[HSE06@PBE] InAlO3 (R32, rhombohedral), -4.5% equibiaxial strain in (0001), other strain components zero: calculated band gap = 5.1 eV
[DFT-LDA] CdZnW2O6 (R3): calculated band gap = 0.0 eV
[LDA (VWN)] CdI2-type ZrSe2, using the SnSe2 cell parameters (remark: doubtful: the gap is so narrow that the bands may be crossed or inverted): calculated band gap = 0.1 eV; vs observed: unstrained ZrSe2 (P-3m1): band gap = 1.2 eV
[revPBE] PbHgS2 (P-6m2, hexagonal): calculated band gap = 0.0 eV
[PBEsol+D3] orthorhombic MgSiN2 (Pna2_1, orthorhombic), (001) biaxial strain, ε = -0.8%: calculated band gap = 4.1 eV; vs observed: unstrained MgSiN2 (wurtzite-type superstructure, orthorhombic, Pna21): band gap = 5.6 eV (powder, X-ray absorption and emission spectroscopy)
[HSE06 hybrid DFT] Zr2GeSiO8 (I-4, tetragonal): calculated band gap = 5.8 eV
[DFT (PBE)] Ba2HfZrO6 (I4/m, tetragonal), using the Sr2HfZrO6 cell parameters: calculated band gap = 3.5 eV
[DFT (PBE)] Mg2Zn3O5 (Imm2, orthorhombic), (010) biaxial strain, ε = +0.5%: calculated band gap = 1.6 eV; vs observed: Zn0.6Mg0.4O (alloy, wurtzite, P63mc): optical gap = 4.35 eV (film, 298 K, approximate, excitonic absorption edge, barrier layers, optical transmittance)
[WC] BaSnZr2O6 (P4/mmm, tetragonal): calculated band gap = 3.1 eV
[HSE06@PBE] PbGeO2 (Cm): calculated band gap = 2.3 eV
[GW (G0W0@PBE)] cubic perovskite AgTaO3, (001) biaxial strain, ε = -1%: calculated band gap = 2.7 eV
[HSE06@PBE] Ca2SnO4 (Pbam, orthorhombic): calculated band gap = 4.3 eV; vs observed: band gap = 5.05 eV
[r2SCAN meta-GGA] Ga7PAs6 (R3m, rhombohedral): calculated band gap = 0.8 eV
[HSE06 hybrid DFT] In2Ga2P3As (R3m, rhombohedral), uniaxially strained by +3% along [0001]: calculated band gap = 0.8 eV
[HSE06@PBE] HfSi3O8 (C2/m): calculated band gap = 5.5 eV
[DFT (PBEsol)] LiPd4Au2Cd (Pmmm, orthorhombic): calculated band gap = 0.0 eV
[revPBE] Cd5SSe2Te2 (R3m, rhombohedral): calculated band gap = 0.2 eV
[PBE+D3] BiSb3Se6, two-dimensional crystal: calculated band gap = 1.2 eV
[r2SCAN meta-GGA] BaHgSe2 (R-3m, rhombohedral): calculated band gap = 2.2 eV; vs observed: BaHgSe2 (Pmc21): band gap = 1.56 eV (optical diffuse reflectance spectroscopy)
[HSE06 hybrid DFT] Pb3ZrSn2O9 (P4mm): calculated band gap = 3.3 eV
[DFT (PBEsol)] zinc-blende CdSe (F-43m, cubic), (001) biaxial strain, ε = +2%: calculated band gap = 0.3 eV; vs observed: unstrained CdSe (zincblende, F-43m): band gap = 1.7 eV (300 K)
[PBE0@PBE] Al2PAs (P-4m2, tetragonal): calculated band gap = 2.6 eV
[DFT-LDA] Ag5LiF6 (P-3m1, trigonal): calculated band gap = 0.0 eV
[DFT-LDA] MgCdTe2 (I-42d, tetragonal): calculated band gap = 1.6 eV
[vdW-DF-cx] TiHf2NbO8 (P2, monoclinic), uniaxially strained by -0.75% along [010]: calculated band gap = 0.0 eV
[HSE06 hybrid DFT] Pb4S3Se (R-3m), -4.5% biaxial strain in the (0001) plane: calculated band gap = 0.0 eV
[DFT (PBEsol)] LiNiPO4 (R-3, rhombohedral): calculated band gap = 1.5 eV; vs observed: LiNiPO4 (Pnma): optical gap = 5.1 eV (powder, main absorption edge in diffuse reflectance)
[GW (G0W0@PBE)] SrPbTi2O6 (P4/mmm, tetragonal): calculated band gap = 3.1 eV; vs observed: Pb0.5Sr0.5TiO3 (alloy): optical gap = 3.55 eV (film)
[DFT (PBEsol)] LiPb2ReO6 (Fm-3m): calculated band gap = 1.3 eV
[DFT (PBE)] MgZn3O4 (P3m1, trigonal), (10-10) biaxial strain, ε = -2.25%: calculated band gap = 1.1 eV; vs observed: Mg0.25Zn0.75O (alloy, wurtzite, P63mc): band gap = 3.8 eV (film, 300 K, optical absorption)
[revPBE+D3] hexagonal LaCl3 (P6_3/m, hexagonal): calculated band gap = 3.8 eV; vs observed: band gap = 7.0 eV
[HSE06@PBE] HfO2 (P4_2/nmc, tetragonal), (001) biaxial strain, ε = -3.6%: calculated band gap = 6.4 eV; vs observed: unstrained HfO2 (monoclinic, P21/c): band gap = 6.0 eV (approximate)